{"formula": "AgCoO2", "sg": "R-3m", "xc": "CHGNet 0.3.0+D3(BJ) (machine-learned potential)", "remark": "without LO-TO splitting", "highest Γ-point phonon frequency [1/cm]": 530}
{"formula": "Ge3Si", "sg": "P-6m2", "case": "-3% uniaxial strain along [0001]", "xc": "Tersoff (force field)", "remark": "without LO-TO splitting", "highest Γ-point phonon frequency [1/cm]": 447}
{"formula": "AuPd3Sn4", "sg": "C2/m", "xc": "PET-OMat-S (machine-learned potential)", "remark": "without LO-TO splitting", "highest Γ-point phonon frequency [1/cm]": 188}
{"formula": "cubic AlF3", "case": "+1.5% biaxial strain in the (111) plane, other dimensions held", "xc": "PBEsol", "remark": "without LO-TO splitting", "highest Γ-point phonon frequency [1/cm]": 616}
{"formula": "L12 Fe3Ga", "sg": "Pm-3m", "case": "-2.4% uniaxial strain along [001]", "xc": "PBE", "remark": "without LO-TO splitting", "highest Γ-point phonon frequency [1/cm]": 293}
{"formula": "HfSSe", "sg": "C2/m", "case": "+2.25% shear strain between [010] and [001]", "xc": "optB88-vdW", "remark": "without LO-TO splitting", "highest Γ-point phonon frequency [1/cm]": 307}
{"formula": "AlGa3N4", "sg": "P3m1", "case": "-1.5% uniaxial strain along [11-20]", "xc": "r2SCAN", "remark": "without LO-TO splitting", "highest Γ-point phonon frequency [1/cm]": 784}
{"formula": "MoSSe", "case": "sheet, -3% biaxial strain in its plane", "xc": "r2SCAN", "remark": "without LO-TO splitting", "highest Γ-point phonon frequency [1/cm]": 437}
{"formula": "GaBP2", "sg": "P3m1", "case": "+0.8% biaxial strain in the (0001) plane", "xc": "PBE+D3(BJ)", "remark": "without LO-TO splitting", "highest Γ-point phonon frequency [1/cm]": 709}
{"formula": "YScAlN3", "sg": "P21", "xc": "SevenNet-l3i5 (machine-learned potential)", "remark": "without LO-TO splitting", "highest Γ-point phonon frequency [1/cm]": 691}
{"formula": "10H-SiC", "sg": "P3m1", "case": "+3.6% biaxial strain in the (0001) plane", "xc": "PBEsol", "remark": "without LO-TO splitting", "highest Γ-point phonon frequency [1/cm]": 911, "lab value": "unstrained SiC (3C (zinc blende), F-43m): highest zone-centre phonon 797.5 cm⁻¹ (292 K, FTIR reflectance)"}
{"formula": "KCrH3", "sg": "Pm-3m", "xc": "r2SCAN", "remark": "without LO-TO splitting", "highest Γ-point phonon frequency [1/cm]": 1091}
{"formula": "CaHfO2F2", "sg": "R3m", "xc": "SevenNet-l3i5 (machine-learned potential)", "remark": "without LO-TO splitting", "highest Γ-point phonon frequency [1/cm]": 656}
{"formula": "Cu4GaAl7", "sg": "R3m", "xc": "MACE-MPA-0 (machine-learned potential)", "remark": "without LO-TO splitting", "highest Γ-point phonon frequency [1/cm]": 267}
{"formula": "sphalerite-type CdTe", "case": "on the lattice of HgTe", "xc": "PBE", "remark": "without LO-TO splitting", "highest Γ-point phonon frequency [1/cm]": 128, "lab value": "unstrained CdTe (F-43m): highest zone-centre phonon 141 cm⁻¹ (Raman scattering)"}
{"formula": "NiPtAgAl", "sg": "F-43m", "xc": "PBEsol", "remark": "without LO-TO splitting", "highest Γ-point phonon frequency [1/cm]": 246}
{"formula": "Mg3SeTe2", "sg": "P-3m1", "xc": "PBEsol", "remark": "without LO-TO splitting", "highest Γ-point phonon frequency [1/cm]": 290}
{"formula": "rock-salt KCl", "case": "at 2 GPa", "xc": "PW91", "remark": "without LO-TO splitting", "highest Γ-point phonon frequency [1/cm]": 161, "lab value": "KCl (Fm-3m) at ambient pressure: highest zone-centre phonon 145.4 cm⁻¹"}
{"formula": "NiMoP2", "sg": "P6_3/mmc", "case": "+2.4% uniaxial strain along [0001], other dimensions held", "xc": "MACE-MPA-0 (machine-learned potential)", "remark": "without LO-TO splitting", "highest Γ-point phonon frequency [1/cm]": 281}
{"formula": "rock-salt PbSe", "sg": "Fm-3m", "case": "+1.6% uniaxial strain along [110]", "xc": "PET-MAD-S 1.6 (machine-learned potential)", "remark": "without LO-TO splitting", "highest Γ-point phonon frequency [1/cm]": 46, "lab value": "unstrained PbSe (Fm-3m): zone-centre TO phonon 44 cm⁻¹ (300 K)"}
{"formula": "MgZnBr4", "sg": "Cmmm", "xc": "PBE", "remark": "without LO-TO splitting", "highest Γ-point phonon frequency [1/cm]": 287}
{"formula": "WO3", "sg": "Cmcm", "case": "+4.5% shear strain between [001] and [100]", "xc": "r2SCAN", "remark": "without LO-TO splitting", "highest Γ-point phonon frequency [1/cm]": 1008}
{"formula": "B2NP", "sg": "Cmm2", "xc": "PBE+D3(BJ)", "remark": "without LO-TO splitting", "highest Γ-point phonon frequency [1/cm]": 1245}
{"formula": "cubic SrTiO3", "case": "-0.8% uniaxial strain along [111]", "xc": "rigid-ion Morse (force field)", "remark": "without LO-TO splitting", "highest Γ-point phonon frequency [1/cm]": 698, "lab value": "unstrained SrTiO3 (cubic perovskite, Pm-3m): highest zone-centre phonon 546.1 cm⁻¹ (single crystal, 300 K, FTIR reflectivity)"}
{"formula": "fluorite-type PtAl2", "sg": "Fm-3m", "case": "-1% biaxial strain in the (001) plane", "xc": "MEAM (force field)", "remark": "without LO-TO splitting", "highest Γ-point phonon frequency [1/cm]": 384}
{"formula": "hexagonal La2O3", "case": "+3% biaxial strain in the (0001) plane", "xc": "r2SCAN", "remark": "without LO-TO splitting", "highest Γ-point phonon frequency [1/cm]": 435, "lab value": "unstrained La2O3 (P-3m1): highest zone-centre phonon 408 cm⁻¹ (single crystal, Raman spectroscopy)"}
{"formula": "YLu3Ni4Sb4", "sg": "P-43m", "xc": "MACE-MPA-0 (machine-learned potential)", "remark": "without LO-TO splitting", "highest Γ-point phonon frequency [1/cm]": 208}
{"formula": "TiSiC2", "sg": "R3m", "xc": "PET-OMAD-S (machine-learned potential)", "remark": "without LO-TO splitting", "highest Γ-point phonon frequency [1/cm]": 884}
{"formula": "Pb2LuNbO6", "sg": "Fm-3m", "xc": "PBEsol", "remark": "without LO-TO splitting", "highest Γ-point phonon frequency [1/cm]": 836}
{"formula": "Au2Al2Se3Te", "sg": "C2", "xc": "PET-MAD-S 1.6+D3(BJ) (machine-learned potential)", "remark": "without LO-TO splitting", "highest Γ-point phonon frequency [1/cm]": 368}
{"formula": "wurtzite ZnSe", "xc": "Stillinger-Weber (force field)", "remark": "without LO-TO splitting", "highest Γ-point phonon frequency [1/cm]": 338, "lab value": "ZnSe (zinc blende, F-43m): highest zone-centre phonon 205 cm⁻¹ (powder, 300 K, Raman scattering)"}
{"formula": "In3GaSb4", "sg": "Pm", "xc": "MACE-MPA-0+D3(BJ) (machine-learned potential)", "remark": "without LO-TO splitting", "highest Γ-point phonon frequency [1/cm]": 203}